First-principles data

Experiment gives KFeO2 (Pbca) a volume of 15.55 Å³/atom (diffraction). We ran r²SCAN on tetragonal potassium monoferrite (KFeO2) (I-42d) and found that its mean atomic volume is 15.6 Å3/atom.
When triclinic Sr2MnCrO6 (P-1) is calculated with r²SCAN, the mass per unit volume is 5.41 g/cm³, the decomposition energy (negative if stable) is 35 meV/atom and the cohesive energy (E_coh) is 5.37 eV atom⁻¹.